Computed values

Ti5SiN8 in F-43m by PBEsol → calculated band gap 0.36 eV
titanium dioxide (TiO2) in #137 by GW (G0W0@PBE) → calculated band gap 3.87 eV [measured: TiO2 (anatase, I41/amd): band gap 3.2 eV (bulk)]
CdSn3O4 in P4mm by HSE06 → calculated band gap 0.96 eV
ScInN2 in R-3m, -2.4% biaxial strain in the (0001) plane by LDA → calculated band gap 1.55 eV
wurtzite zinc selenide in #186 by PBE+D3(BJ) → calculated band gap 1.36 eV [measured: band gap 2.83 eV (wurtzite, 300 K, direct)]
indium nitride (InN) in #216, under uniaxial strain of +1.5% in the [110] direction by PBE → calculated band gap 0.00 eV [measured: unstrained InN (zincblende, F-43m): band gap 0.61 eV (direct)]
wurtzite GaN in P63mc, at 16 GPa by HSE06@PBE → calculated band gap 3.81 eV [measured: GaN (hexagonal, P63mc) at ambient pressure: band gap 3.5 eV (0 K)]
GeSiS4 in #82 by WC → calculated band gap 1.89 eV
GeBiGaSe4 in #119, lattice fixed to that of GeBiSbSe4 by PBE → calculated band gap 0.00 eV
HfGe2TiO8 in C2/m, on the lattice of HfZr2TiO8 by WC → calculated band gap 0.66 eV
TiSi7C8 in #156, (0001) in-plane biaxial strain of -3% by PBE → calculated band gap 0.53 eV
CuSrH3 in #221 by PBEsol → calculated band gap 0.00 eV
TiWO5 in #25, lattice fixed to that of HfWO5 by WC → calculated band gap 0.32 eV
CuAu-ordered GaAlN2 in #115, (110) in-plane biaxial strain of +1.5% by HSE06 → calculated band gap 3.98 eV
SrCaTiMnO6 in #47 by PBE+U → calculated band gap 0.00 eV
CdMnTe2 in #164 by PBE (remark: not the ground state) → calculated band gap 0.00 eV [measured: CdMnTe2 (alloy, F-43m): band gap 2.1 eV (293 K, optical absorption edge)]